Calculated properties

| Compound | Space group | Case | Theory | Remark | Result | experiment |
|---|---|---|---|---|---|---|
| clinoenstatite-type MgGeO$_{3}$ | - | under uniaxial strain of +3.6% in the [001] direction | PBEsol | doubtful | shortest distance from Ge to its first shell of neighbours 1.718 Å | - |
| lanthanum iron lead oxide La$_{3}$FePbO$_{8}$ | Cmcm, No. 63 | - | PBE+U | - | energy of formation -2.85 eV/atom | - |
| TiCuAl2 | Imm2 | +3% uniaxial strain along [010] | SevenNet-0 (machine-learned potential) | - | energy relative to the unstrained cell 1.849 meV/atom; uniaxial stress, positive in tension 1.151 GPa | - |
| Cu2O | Pn-3m | +3% uniaxial strain along [110] | MACE-MPA-0 (machine-learned potential) | - | volume 13.2 Å³/atom | unstrained Cu2O (Pn-3m): volume 12.96 Å³/atom (diffraction) |
| Li$_{2}$SbNbO$_{6}$ | R$\bar{3}$, No. 148 | - | PBE | - | elastic Debye temperature 658.5 K | - |
| CrNbCSi | R3m, No. 160 | under biaxial strain of -2.4% in the (0001) plane | PBEsol | - | net moment 0.01 μB/atom | - |
| SrHfO3 | R3m | on the lattice of SrTiO3 | PBEsol | - | mean distance to the nearest neighbour 2.082 Å; mean distance from the Hf site to its 6 nearest neighbours 1.951 Å | - |
| ScLuO3 | P3m1 | +3.6% biaxial strain in the (0001) plane | PBE | - | volume 12.4 Å³/atom | - |
| IrPt$_{2}$ intermetallic | Immm, No. 71 | under biaxial strain of +1% in the (001) plane | PET-OMAD-S (machine-learned potential) | - | volume 14.8 Å³/atom | - |
| ordered Cd$_{0.5}$Zn$_{0.5}$Hf$_{2}$O$_{5}$ | Amm2, No. 38 | - | PBEsol | - | mean electron mass 0.49 m_e | - |
| rock salt BaSe | - | at 0.5 GPa | GW (G0W0 from LDA) | - | calculated smallest direct gap 3.200 eV | BaSe (NaCl type, Fm-3m) at ambient pressure: smallest direct gap 3.66 eV (single crystal, 2 K, direct gap at X point) |
| Au$_{3}$Cu$_{3}$Sn$_{2}$ intermetallic | Amm2, No. 38 | under uniaxial strain of +1.5% in the [100] direction | PBEsol | - | density of states within about 0.2 eV of the Fermi level 0.271 states/eV per atom; uniaxial stress, positive in tension 0.784 GPa | - |
| RuIrCo intermetallic | Imm2, No. 44 | under uniaxial strain of -0.8% in the [001] direction | PBE | - | lattice constant a 2.677 Å; lattice constant b 3.709 Å; lattice constant c 7.830 Å; density 15.05 g/cm³; mean distance to the nearest neighbour 2.595 Å; shortest distance from Co to its first shell of neighbours 2.613 Å | - |
| MnFeCoIn | F-43m | - | r²SCAN | - | net moment 1.73 μB/atom | - |
| molybdenum oxide MoO$_{3}$ | - | sheet | PBEsol | - | mean electron mass 0.57 m_e | - |
| wurtzite BP | - | at 10 GPa | r²SCAN | - | static permittivity 8.8 | BP (zincblende, F-43m) at ambient pressure: static permittivity 11 (300 K) |